First-principles data

formula	space group	case	theory	remark	result	observed
CaBi2O6	P-31m	-	PET-OMat-S (machine-learned potential)	-	compression modulus 79 GPa	-
Al7 Lu2 Mg1	P$\bar{4}$m2, #115	-	HISS	-	calculated bandgap energy 0.0 eV	-
15R-ZnS	-	uniaxially strained by -1.5% along [1$\bar{1}$00]	r2SCAN	without LO-TO splitting	top zone-centre optical mode 343 1/cm	unstrained ZnS (F-43m): highest zone-centre phonon = 276.9 cm⁻¹ (inelastic neutron scattering at room temperature)
Al2 In3 P4 Sb1	Imm2, #44	+1.6% axial strain along [100] at fixed cross-section	PBEsol	-	lowest optical phonon frequency at Γ (imaginary shown as negative) 42.14 1/cm	-
Cu2 V3	I4/mmm, #139	-	r2SCAN	-	mean atomic volume 13 A^3/atom	-
Ag1 Al4	I4/m, #87	-	PBEsol	-	electronic density of states near the Fermi level (within about 0.2 eV) 0.351 states/eV per atom	-
Br1 Cl1 O4 Pb2 Sb2	Amm2, #38	uniaxially strained by -1.6% along [001]	BEEF-vdW	-	calculated bandgap energy 2.0 eV	-
B2 N1 P1	P$\bar{4}$m2, #115	-	LDA	-	hole eff. mass (directional harmonic avg.) 0.319 m_e	-